Calculations on the (100) surface of KAgSb2S4 (C2) (13.6 Å film) with PBE+D4 yield an IP of 4.91 eV.

With HSE06@PBE, we obtain for the (001) surface of alpha-cristobalite SiO2 (P41212) (7.1 Å film) an IP of 9.50 eV. In experiments on SiO2 (amorphous), the ionisation energy is 9.4 eV.

With PBE+D3(BJ), we obtain for a sheet of Al2PCl (Pmn2_1) (1 layer) an IP of 6.06 eV.

With HSE06, we obtain for the (10-10) surface of ordered Ge0.75Sn0.25 (P-3m1) (14.4 Å film, hydrogen-capped) an IP of 4.58 eV.

Calculations on a (10-10) film of ZnS (about 13 Å thick, with Se for the outermost S) with PBE yield an IP of 5.54 eV.

Calculations on the (100) surface of rutile-type ZrO2 (P4_2/mnm) (12.3 Å film) with LDA yield an IP of 7.85 eV.

Calculations on the (11-20) surface of YAlO3 (R-3c) (10.6 Å film) with HSEsol yield an IP of 7.65 eV.

Calculations on the (11-20) surface of ordered ZnS0.5Se0.5 (P3m1) (5.9 Å film) with HSE06+D3(BJ)-ATM yield an IP of 6.64 eV.

With HSE06, we obtain for a sheet of BAs (P6_3/mmc) (3 layers) an IP of 5.24 eV.

With PBEsol, we obtain for a sheet of As2Te3 an IP of 4.77 eV.

With HSE06, we obtain for a sheet of ZrS2 (under +1% of biaxial strain in its plane) an IP of 7.10 eV.

With PBE, we obtain for the (010) surface of orthorhombic CsPbBr3 (Pnma) (6.8 Å film) an IP of 5.88 eV. In the lab, CsPbBr3 (orthorhombic perovskite, Pnma) shows an ionisation energy of 6.53 eV (film, UPS with fitted band onset).

Calculations on a sheet of BP (Fmm2) (5 layers) with rev-vdW-DF2 yield an IP of 5.35 eV.

Calculations on the (0001) surface of Te-I (6.0 Å film) with PBEsol yield an IP of 5.39 eV. Measurements on Te (P3121) find an ionisation energy of 4.9 eV (photoemission threshold).

With rev-vdW-DF2, we obtain for a sheet of GeTiO3 (R-3) (1 layer) an IP of 5.91 eV.

With HSE06, we obtain for the (11-20) surface of KYS2 (R-3m) (6.1 Å film) an IP of 4.88 eV.

Calculations on the (11-20) surface of GaAl3As3Bi (R3m) (6.2 Å film) with r²SCAN yield an IP of 5.10 eV.

With HSE06@PBE, we obtain for a sheet of PbPTe3 (R-3) (2 layers) an IP of 5.32 eV.

With HSE06@PBE, we obtain for the (110) surface of LiGaS2 (I-42d) (4.0 Å film) an IP of 7.14 eV.

Calculations on the (11-20) surface of ilmenite-type ZnGeO3 (7.5 Å film) with r²SCAN yield an IP of 7.52 eV.

With RPBE, we obtain for the (110) surface of zinc-blende Si0.5Ge0.5 (F-43m) (7.9 Å film, hydrogen-capped) an IP of 4.61 eV.

With PBE+D3(BJ), we obtain for a sheet of Sb2S2BrI (Pmn2_1) (2 layers) an IP of 5.63 eV.

With r²SCAN+D4, we obtain for a sheet of Sb2Se2Te (R-3m) (2 layers) an IP of 5.40 eV.

Calculations on the (010) surface of BaZn2As2 (Pnma) (8.4 Å film) with revPBE+D3(BJ) yield an IP of 3.63 eV.